First-principles data

Ba2V2Se2OF2 (space group I4/mmm, no. 139), -0.75% uniaxial deformation along [100] by PBEsol (remark: not the ground state; doubtful) => volume per atom 17.8 Å³/atom
Cs2TiI2Br4 (space group I4/mmm, no. 139) by r2SCAN => volume per atom 38.4 Å³/atom
CuIr2 (space group P-3m1, no. 164) by LDA => volume per atom 13.2 Å³/atom
VS2 (space group R3m), -3.6% uniaxial strain along [1-100] by LDA (remark: doubtful) => volume per atom 15.3 Å³/atom
InBPAs (space group Pmm2, no. 25) by PBEsol => volume per atom 18.7 Å³/atom
Sc4S (space group R-3m) by HSE06 => volume per atom 22.8 Å³/atom
Nb5Mo (space group P4/mmm, no. 123) by AM05 => volume per atom 17.0 Å³/atom
TaAl2 (space group Cmmm, no. 65) by rMS-RPBEl => volume per atom 16.1 Å³/atom
In2Ga2AlSb5 (space group R3m, no. 160) by LDA => volume per atom 30.3 Å³/atom
PdBi2 (space group Cmce, no. 64) by PET-MAD-S 1.6 (machine-learned potential) => volume per atom 25.9 Å³/atom [expt.: PdBi2 (I4/mmm): volume = 24.46 Å³/atom (diffraction)]
NiPtAg2O4 (space group P2/m, no. 10), +3% uniaxial deformation along [010] by BEEF-vdW => volume per atom 13.8 Å³/atom
Hf2Cr3Mn (space group R-3m), +3.6% uniaxial strain along [11-20] by vdW-DF3-opt1 => volume per atom 14.3 Å³/atom
Mg2Cu3Ge (space group R-3m, no. 166) by PBEsol => volume per atom 14.4 Å³/atom
La3CuSnSe7 (space group P6_3, no. 173), -1.5% uniaxial deformation along [11-20] by PET-MAD-S 1.6+D3(BJ) (machine-learned potential) => volume per atom 25.8 Å³/atom
Sn4SSeTe2 (space group R-3m, no. 166), under an applied pressure of 6 GPa by LDA => volume per atom 24.9 Å³/atom
Na3ClBr2 (space group P-3m1, no. 164), under an applied pressure of 0.5 GPa by r2SCAN => volume per atom 24.4 Å³/atom
RuPSe (space group P2_1/c, no. 14), (001) plane strained biaxially by +2.25% by r2SCAN => volume per atom 17.0 Å³/atom
Ga5AlP4As2 (space group P3m1, no. 156), -1% uniaxial deformation along [11-20] by WC => volume per atom 21.5 Å³/atom
V2MoMn (space group P4/mmm, no. 123) by HISS => volume per atom 12.8 Å³/atom
B3PAsSb (space group Cm, no. 8) by r2SCAN => volume per atom 14.3 Å³/atom
wolframite-type ScNbO4 by vdW-DF2 => volume per atom 12.4 Å³/atom
NiCuAl2 (space group R3m, no. 160) by r2SCAN+rVV10 => volume per atom 13.0 Å³/atom
TiPtAu (space group P4/nmm, no. 129) by PBEsol => volume per atom 15.8 Å³/atom
Ca2RuNi2 (space group Immm, no. 71) by PBEsol => volume per atom 18.1 Å³/atom
S (space group Cmme, no. 67), under an applied pressure of 1 GPa by r2SCAN+D3(BJ) => volume per atom 22.8 Å³/atom [expt.: S (Fddd) at ambient pressure: volume = 25.32 Å³/atom (diffraction)]
Al2In2PAsSb2 (space group Fmm2, no. 42) by HSE06 => volume per atom 27.9 Å³/atom
Cu5AgSi (space group P4/mmm) by PET-OMat-S (machine-learned potential) => volume per atom 13.7 Å³/atom
wurtzite LiF by PBEsol => volume per atom 10.0 Å³/atom [expt.: LiF (Fm-3m): volume = 8.17 Å³/atom (diffraction)]
In3SbTe2 (space group Immm, no. 71), under an applied pressure of 0.5 GPa by PET-OMat-S (machine-learned potential) => volume per atom 30.0 Å³/atom
Ca4Mg4SnGe3 (space group I4mm, no. 107) by HSE06 => volume per atom 24.8 Å³/atom
Sc2SbSe (space group P-6m2, no. 187) by rSCAN => volume per atom 23.4 Å³/atom
ZrTa2W3 (space group P4/mmm) by MS1 => volume per atom 17.2 Å³/atom